Computed values

Compound; Symmetry; System; Functional; Remark; V/N [Å3/atom]; experiment
GeZrSnO₆; Cm; -; r2SCAN meta-GGA; -; 12.2; -
Pd₂Si₃; P6₃/mmc; -; PET-OMat-S (machine-learned potential); -; 16.1; -
SrCu₃Si₂; P6/mmm; -; vdW-DF2; -; 18.2; -
Ba2LuAsO6; Fm-3m; -; DFT (PBEsol); -; 13.3; -
MoSi2-type Zr2Pd; I4/mmm; -; HSE06 hybrid DFT; -; 20.0; volume = 19.87 Å³/atom (diffraction)
B2Al4P5As; P3m1; -0.75% biaxial strain in the (0001) plane; r2SCAN meta-GGA; -; 17.8; -
Ga₄Al₃NAs₆; R3m; -; r2SCAN meta-GGA; -; 21.0; -
Rh₂Cu₃; I4/mmm; -; HISS; doubtful; 13.0; -
CdGa₂O₄; Imma; -; GFN1-xTB (tight binding); -; 11.9; -
SnGe₄C; P3m1; -; HSE06 hybrid DFT; -; 21.0; -
GaAl₂P₃; C222; -; GFN1-xTB (tight binding); -; 21.8; -
Zn3Se2Te; C222; -; r2SCAN meta-GGA; -; 22.3; -
TaRh₂Ru; P4/mmm; -; optB88-vdW; -; 14.8; -
TiSnO₄; I4₁md; -; r2SCAN meta-GGA; -; 11.3; -
Ag₂HgGeS₄; I-42m; -; mBEEF; -; 23.4; -
TiMoInC; P63mc; -; PET-OMat-S (machine-learned potential); -; 14.8; -